Calculations on cubic BaTiO3 with DFT-LDA yield a K0 of 194 GPa. Measurements on BaTiO3 (Pm-3m) find a bulk modulus of 200 GPa (cubic perovskite).
With PW91, we obtain for Au2O3 (Fdd2) a V/N of 13.8 Å³ per atom. Experimentally, it has a volume of 12.95 Å³/atom (diffraction).
With MACE-MPA-0 (machine-learned potential), we obtain for titanium-site hafnium (3-fold site) in Ti3AlC2 MAX phase (1 in 24) a substitution energy of 0.29 eV.
Calculations on the (11-20) surface of wurtzite InP (P63mc) (4.1 Å film) with GGA-PBEsol yield an electron affinity of 3.67 eV. Experimentally, InP (F-43m) has an electron affinity of 4.4 eV (approximate value).
Calculations on Li3PS4 (100) (I-42m) (13.9 Å film) with PBEsol0 yield a calculated minimum direct band gap of 3.959 eV.
Calculations on Nb2MoN3 (P-6m2) with GGA-PBE yield a N(E) within ~0.4 eV of EF of 0.313 states/eV per atom.
Calculations on the (100) surface of SrCaTi2O6 (I-42m) (5.4 Å film) with GGA-PBEsol yield an average distance from each atom to its closest neighbor of 1.946 angstrom, an extent of the slab's atomic coordinates along the surface normal of 4.542 angstrom and a separation of the closest pair of atoms of 1.769 angstrom.
With LAK, we obtain for RhPtO4 (Cmmm) a N(E) within ~0.4 eV of EF of 0.478 states/eV per atom.
With GGA-PBEsol, we obtain for Ti2CoAuGe2 (100) (Pmn21) (5.7 Å film) a γ_surf of 1.87 J/m^2.
Calculations on a neutral missing oxygen atom (site 6 of 6) in WReO6 (Cmmm) (24-atom cell, from the pure elements) with r²SCAN yield an E_f of 4.05 eV.
With r2SCAN+D3(BJ), we obtain for neutral sulfur on the molybdenum site in ZrMoS4 (P-6m2) (54-atom cell) a N(E) within ~0.4 eV of EF of 0.274 states/eV per atom.
With r²SCAN, we obtain for Ba3SrZr2O8 (Amm2) an energy relative to the composition-weighted average of Sr2ZrO4 and Ba2ZrO4 in their I4/mmm forms of 7.447 meV atom⁻¹.